Computed values

compound & symmetry & method & remark & result & experiment \\
\hline
rock-salt NaBr & Fm-3m & revTPSS & without LO-TO splitting & maximum zone-center phonon frequency (no LO-TO splitting) 133 cm^-1 & NaBr (Fm-3m): highest zone-centre phonon = 135 cm⁻¹ (film, far-infrared transmission) \\
ZnS2 & Pa-3 & r²SCAN+rVV10 & - & cell volume per atom 17.3 Å^3/atom & - \\
CsErZnSe3 & Cmcm & HSEsol & 4f levels left out & theoretical energy gap 2.97 eV & optical gap = 2.56 eV (for the face normal to the 10.9 Å axis, at an unstated temperature, by optical absorption, on a single crystal) \\
PbFCl-type LaOCl & - & rVV10 & - & lattice parameter along the a axis 4.144 angstrom; lattice constant c 6.954 angstrom & a = 4.109, c = 6.865 Å (PbFCl type) \\
Lu5Ge3 & P63/mcm & r²SCAN+rVV10 & - & cell volume per atom 22.5 Å^3/atom & - \\
CsCl-type LuPd & Pm-3m & RPBE & - & formation energy per atom -0.90 eV per atom & - \\
RbPSe6 & Pca21 & revPBE+D3 & - & lattice parameter along the a axis 11.707 angstrom; lattice parameter b 6.706 angstrom; lattice constant c 11.082 angstrom & a = 11.776, b = 6.858, c = 11.46 Å (293 K, diffraction, on the paper's own axes) \\
h-YMnO3 & P6_3cm & rev-vdW-DF2 & - & lattice parameter along the a axis 6.099 angstrom; lattice constant c 11.480 angstrom & a = 6.139, c = 11.39 Å (hexagonal) \\
alpha-WCl6 & - & DFT-PBE & - & lattice parameter along the a axis 6.860 angstrom; lattice constant c 18.193 angstrom & a = 6.09, c = 16.68 Å (α) \\
PrScO3 & Pnma & PBE0 & 4f levels left out & theoretical energy gap 6.86 eV & band gap = 4.74 eV \\
CsCl-type PdIn & - & r²SCANh & - & lattice parameter along the a axis 3.260 angstrom & a = 3.243 Å \\
rutile MnF2 & - & vdW-DF3-opt2 & without LO-TO splitting & maximum zone-center phonon frequency (no LO-TO splitting) 453 cm^-1 & highest zone-centre phonon = 480.5 cm⁻¹ (rutile, antiferromagnetic, 5 K, Raman scattering) \\